Simulation summary

MACE-MPA-0 (machine-learned potential) run on strontium orthoplumbate (space group I4/mmm, #139), at 4 GPa finished: atomic volume = 16.1 Å³ per atom [expt.: Sr2PbO4 (Pbam) at ambient pressure: volume 15.47 Å³/atom (diffraction)]
r²SCAN run on Nb2CSi (space group Pmc21, #26) finished: atomic volume = 14.2 Å³ per atom
PBEsol run on ordered In0.5Ga0.5Se0.5Te0.5 (space group Ima2, #46), -1% biaxial strain in the (001) plane finished: atomic volume = 26.3 Å³ per atom
PBE run on Ga2PN (space group P-4m2, #115) finished: atomic volume = 16.0 Å³ per atom
PBE run on PNbS4 (space group I-4, #82), -2% biaxial strain in the (001) plane finished: atomic volume = 26.9 Å³ per atom
PBEsol run on RhCo (space group R-3m, #166), +2% uniaxial strain along [1-100] finished: atomic volume = 12.3 Å³ per atom
PBE run on PbSn4Te5 (space group I4/mmm, #139), +3% uniaxial strain along [100] finished: atomic volume = 34.4 Å³ per atom
LDA run on Heusler VMn2Al finished: atomic volume = 11.4 Å³ per atom